DFT results

With PBE+D3(BJ), we obtain for a two-dimensional crystal of 3R-niobium diselenide (1-layer-thick film) an E_form of -0.73 eV atom⁻¹.

Calculations on a two-dimensional crystal of MoSeTe [No. 186] (1-layer-thick film) with r2SCAN (remark: doubtful: it includes the strain energy of another functional's geometry) yield an E_form of -0.48 eV atom⁻¹.

Calculations on B8AsP3Sb4 [I-4m2] with MACE-MPA-0 (machine-learned potential) yield an E_form of 0.15 eV atom⁻¹.

With r2SCAN, we obtain for Cu2YGe2 [No. 139] (remark: doubtful: it includes the strain energy of another functional's geometry) an E_form of -0.56 eV atom⁻¹.

With PBE+D4, we obtain for ordered InSe0.5S0.5 [No. 156] (remark: doubtful: it includes the strain energy of another functional's geometry) an E_form of -0.53 eV atom⁻¹.

Calculations on Ga2In2K [No. 139] with PBEsol yield an E_form of -0.16 eV atom⁻¹.

Experimentally, HfTiO4 (orthorhombic alpha-PbO2 type, disordered, Pbcn) has a formation enthalpy of -2034 kJ/mol (powder, 298 K, oxide-melt solution calorimetry with tabulated oxide enthalpies). With LDA, we obtain for ordered Hf0.5Ti0.5O2 [No. 113] (remark: doubtful: it includes the strain energy of another functional's geometry) an E_form of -3.58 eV atom⁻¹.

Calculations on ordered Hf0.5Ti0.5Si4C5 [No. 8] with PBE yield an E_form of -0.17 eV atom⁻¹.

Calculations on B2GaAl2P5 [No. 160] with LDA (remark: doubtful: it includes the strain energy of another functional's geometry) yield an E_form of -0.26 eV atom⁻¹.

As measured, ZrO2 (monoclinic, P21/c) has a formation enthalpy of -1100.6 kJ/mol, or -3.8023 eV/atom (298 K). Calculations on orthorhombic-II zirconia with PBEsol yield an E_form of -3.48 eV atom⁻¹.

With r2SCAN, we obtain for HfZnNa2O4 [No. 12] an E_form of -2.49 eV atom⁻¹.

With r2SCAN, we obtain for ordered ZnS0.75Se0.25 [No. 38] an E_form of -0.95 eV atom⁻¹.

Calculations on Ta3Si5Ge [No. 5] with r2SCAN (remark: doubtful: it includes the strain energy of another functional's geometry) yield an E_form of -0.39 eV atom⁻¹.

Calculations on lanthanum titanium trioxide [No. 140] with MACE-MPA-0 (machine-learned potential) yield an E_form of -3.37 eV atom⁻¹.

Calculations on AgCu2Sn [P-6m2] with PBEsol yield an E_form of 0.18 eV atom⁻¹.

Experimentally, CoSi (P213) has a formation enthalpy of -24 kcal/mol (FeSi type). With PW91, we obtain for B20 cobalt monosilicide (remark: doubtful: it includes the strain energy of another functional's geometry) an E_form of -0.55 eV atom⁻¹.